Computed values

At the r2SCAN+rVV10 level, Nd₃S₂I₅ in #62 shows an average volume per atom of 32.5 Å3/atom.

At the r2SCAN+rVV10 level, VAgP₂Te₆ in #1 shows an average volume per atom of 29.3 Å3/atom.

Measurements on Sc2O3 (Ia-3) find a volume of 11.89 Å³/atom (296 K, diffraction). At the HSE06 level, Sc2O3 in R-3c shows an average volume per atom of 11.6 Å3/atom.

At the r2SCAN level, NbSi in #62 shows an average volume per atom of 15.4 Å3/atom.

At the r2SCAN level, Al₂PtMg in #63 shows an average volume per atom of 17.2 Å3/atom.

At the r2SCAN+rVV10 level, In₅Y₃ in #63 shows an average volume per atom of 25.4 Å3/atom.

At the r2SCAN level, WMnB2 in Amm2 shows an average volume per atom of 9.6 Å3/atom.

According to r2SCAN, AlFe₂Y in #166 has an average volume per atom of 16.5 Å3/atom.

According to r2SCAN, Y₂CaS₄ in #62 has an average volume per atom of 23.7 Å3/atom.

In experiments on Ti6Ge5 (Ibam), the volume is 16.00 Å³/atom (diffraction). At the r2SCAN level, Ti6Ge5 in Ibam shows an average volume per atom of 15.9 Å3/atom.

At the r2SCAN level, Cr₂P₅O₁₆ in #13 shows an average volume per atom of 13.4 Å3/atom.

According to r2SCAN, Fe₂Ca₂Ge₂N in #12 has an average volume per atom of 16.9 Å3/atom.